Task: estimate the DFT-PBEsol result for Ga3IrCa [I4mm] (with the lattice vectors of CaIrSn3) (remark: doubtful: a control may not isolate what it is meant to, or may not be quite as described).
Answer: electronic density of states near the Fermi level (within about 0.2 eV) 0.559 states/eV per atom, Drude plasma energy ħω_p averaged over directions 3.111 eV, Drude ħω_p (ab-plane component) 2.695 eV, c-axis unscreened plasma energy 3.810 eV, direction-averaged ρλ 24.18 10⁻¹⁶ Ω m² and (ρλ)_ab 30.47 10⁻¹⁶ Ω m²

Task: estimate the DFT-PBEsol result for SrGeNb2O8 [C2/m].
Answer: ε(0) 9.9

Q: What does SevenNet-l3i5 (machine-learned potential) give for Ag2SiSe3 [Imm2]?
A: The incompressibility is 47 GPa.

Task: estimate the DFT (r2SCAN) result for ordered Ge1.5Sn1.5C [Cm].
Answer: crystallographic density D_x 6.095 g/cc, mean nearest-neighbour (NN) spacing 2.245 Å, unit-cell parameter a 12.65 Å, cell parameter along the b axis 3.830 Å, length of lattice vector c 6.839 Å and conventional unit-cell parameter β 100.3 °

Task: estimate the hybrid DFT (HSE06) result for BAl6N6As [R3m].
Answer: atomic volume 11.3 Å³ per atom

Task: estimate the PET-MAD-S 1.6 (machine-learned potential) result for HgCuLiSiS4 [I-4].
Answer: arithmetic mean of the Voigt and Reuss shear moduli 24.37 GPa, aggregate Young's modulus Y (VRH) 64.02 GPa, single-crystal elastic constant C11 81.36 GPa, single-crystal elastic constant C12 51.22 GPa, single-crystal elastic constant C13 45.60 GPa and single-crystal elastic constant C33 70.39 GPa

Task: estimate the HSEsol result for SnNi [P63/mmc] (under uniaxial strain of +1.5% in the [0001] direction).
Answer: atomic volume 16.5 Å³ per atom
In the lab, unstrained SnNi (P63/mmc) shows a volume of 18.18 Å³/atom (diffraction).

Task: estimate the GFN1-xTB (tight binding) result for Ti3C2N [P-3m1] (+0.8% uniaxial strain along [1-100]).
Answer: softest optical mode frequency at q = 0 (negative if unstable) 141.2 1/cm

Q: What does DFT (r2SCAN) give for AuAg2Cs3Cl6 [C2/m]?
A: The electron band mass is 0.69 m0.

Q: What does DFT-PBEsol give for PbSn2Ba6Ge3 [C2]?
A: The electronic density of states near the Fermi level (within about 0.4 eV) is 0.498 states/eV per atom, the arithmetic mean of the Voigt and Reuss shear moduli is 17.07 GPa, the aggregate Young's modulus Y (VRH) is 43.42 GPa, the highest phonon frequency at q = 0 for the cell used in the calculation is 162.3 1/cm, the ΔE_mix vs. Amm2 Ba2SnGe and Amm2 Ba2PbGe is 0.238 meV/atom and the ν_VRH is 0.272.

Q: What does PET-OMat-S (machine-learned potential) give for PbTlI3 [I4/mcm]?
A: The E_form is -0.73 eV per atom.

Q: What does PBEsol+DMFT give for Ti4Co2Al5Ga [I4/mmm]?
A: The computed E_gap is 0.00 eV.

Task: estimate the rMS-RPBEl result for ScIr2In [P4/mmm].
Answer: E_form -0.59 eV per atom

Q: What does DFT (r2SCAN) give for CoIrMnGe [F-43m] (at p = 9 GPa)?
A: The unit-cell parameter a is 5.849 Å, the crystallographic density D_x is 12.57 g/cc, the mean nearest-neighbour (NN) spacing is 2.533 Å, the minimum first-shell coordination distance d_min of Co is 2.533 Å, the d_max from Co to its first coordination shell is 2.533 Å and the relative change in volume ΔV/V_0 is -3.741 %.

Q: What does hybrid DFT (HSE06) give for Sc2Te3 [C2/c]?
A: The E_form is -1.42 eV per atom.

Task: estimate the DFT (r2SCAN) result for Zn2SrAs2 [P-3m1].
Answer: crystallographic density D_x 5.451 g/cc, mean nearest-neighbour (NN) spacing 2.660 Å, unit-cell parameter a 4.218 Å, length of lattice vector c 7.280 Å and mean bond length between the As site and its 4 nearest neighbours 2.553 Å
In experiments on Zn2SrAs2 (P-3m1), a = 4.223, c = 7.268 Å (powder X-ray diffraction).

Task: estimate the PET-OMat-S (machine-learned potential) result for AuRb3Cl2 [I4/mmm].
Answer: incompressibility 11 GPa

Task: estimate the MACE-MPA-0 (machine-learned potential) result for Ca2AgAuO4 [C2/m].
Answer: arithmetic mean of the Voigt and Reuss shear moduli 35.52 GPa, aggregate Young's modulus Y (VRH) 92.69 GPa, ν_VRH 0.305, longitudinal sound velocity v_l (polycrystalline) 4.406 km s⁻¹, isotropic aggregate V_S 2.335 km s⁻¹ and θ_D from the mean sound velocity 320.1 K

Task: estimate the DFT-PBEsol result for Mo3Ti3Sb2 [R32].
Answer: atomic volume 16.3 Å³ per atom

Task: estimate the BEEF-vdW result for ZrPt3S8 [P-3m1] (remark: doubtful: it relaxed to a cell whose proportions differ from the given one's by over 8%).
Answer: atomic volume 22.4 Å³ per atom

Task: estimate the DFT-PBEsol result for Cu2Ti [P6/mmm].
Answer: single-crystal elastic constant C13 82.87 GPa, single-crystal elastic constant C33 257.3 GPa, single-crystal elastic constant C44 43.55 GPa, Drude plasma energy ħω_p averaged over directions 5.142 eV, Drude ħω_p (ab-plane component) 4.562 eV and c-axis unscreened plasma energy 6.140 eV

Task: estimate the PET-OMat-S (machine-learned potential) result for InAl4P5 [R3m].
Answer: single-crystal elastic constant C44 38.52 GPa, ν_VRH 0.263, empirically predicted hardness H_V 6.558 GPa, longitudinal sound velocity v_l (polycrystalline) 6.867 km s⁻¹, isotropic aggregate V_S 3.894 km s⁻¹ and θ_D from the mean sound velocity 460.8 K

Q: What does PET-OMat-S (machine-learned potential) give for ordered Mg0.2Cd0.4Zn0.4S [Imm2]?
A: The E_form is -0.86 eV per atom.

Q: What does GFN1-xTB (tight binding) give for ScGa6AlN8 [P-42m] (remark: without LO-TO splitting)?
A: The top zone-centre optical mode is 550 1/cm.

Task: estimate the vdW-DF2 result for ZnSiP2 [Pna21].
Answer: atomic volume 20.6 Å³ per atom

Task: estimate the HSE06+D3(BJ) result for ordered Si0.75Ge0.25TeI [P1].
Answer: computed E_gap 1.40 eV

Q: What does DFT-PBEsol give for Co2SbAsS2 [P21] (+3% uniaxial strain along [001])?
A: The atomic volume is 15.3 Å³ per atom.

Task: estimate the DFT-PBEsol result for ilmenite-type ZnTiO3 [R-3] (+0.75% uniaxial strain along [0001]) (remark: without LO-TO splitting).
Answer: top zone-centre optical mode 687 1/cm

Q: What does DFT (LDA) give for InLaO3 [P63/mmc] (under uniaxial strain of -2% in the [11-20] direction)?
A: The atomic volume is 15.0 Å³ per atom.
Experiment gives unstrained InLaO3 (Pnma) a volume of 13.97 Å³/atom (295 K, diffraction).

Task: estimate the r2SCAN+D3(BJ) result for ordered TiS0.5Se0.5Te [P3m1] (remark: without LO-TO splitting).
Answer: top zone-centre optical mode 334 1/cm

Task: estimate the DFT (r2SCAN) result for Co6Ti2ZrSc3 [Cmmm] (remark: doubtful).
Answer: computed E_gap 0.00 eV

Q: What does DFT (r2SCAN) give for Cu2NaAsTe4 [I-42m] (remark: doubtful)?
A: The orientationally averaged effective hole mass (harmonic average) is 0.438 m0.